We ran r2SCAN on Y2Ba2O5 in C2/m, no. 12 (for T = 300 K) and found that its median MFP of heat-carrying phonons is 40 nm, its median v_g (heat carriers) is 2.8 km s⁻¹ and its median phonon lifetime (heat-carrying modes) is 13 ps. When GaTe (C2/m) is measured, the volume is 29.94 Å³/atom (diffraction). When hexagonal GaTe is calculated with r2SCAN+rVV10, the average linear thermal expansion coefficient at 300 K is 10.5 ppm/°C, the linear thermal expansivity α averaged over the range 300–1000 K is 10.8 ppm/°C, the Grüneisen parameter γ at 300 K is 0.54, the isochoric temperature derivative of pressure at 300 K is 0.70 MPa/K, the ΔV_ZP/V_static is 0.29 % of volume and the equilibrium volume at 300 K is 30.74 A^3/atom.